DFT results

The (20-21) surface plane of kagome SnFe (P6/mmm) was studied in r²SCAN, where its work function equals 4.24 eV. As measured, SnFe (hexagonal kagome (alternating Fe3Sn and Sn2 layers), P6/mmm) has a work function of 4.1 eV (film, (0001) face, secondary electron cut-off photoemission).
Within r2SCAN+rVV10, MgSr₂O₂Cl₂ (I4/mmm) is found to have a modulus of rigidity of 44 GPa and an E of 109 GPa.
Within HSE06, as a correction to r2SCAN+rVV10, the (010) surface of Mg3Te2Se (Cc) (against: InP) is found to have an IP (HSE06) of 6.41 eV and a HSE06 electron affinity of 3.21 eV.
CaHg3Cd3O6(OH)Cl (C2/m) was studied in G0W0 with spin-orbit coupling, where its theoretical band gap Eg equals 2.52 eV.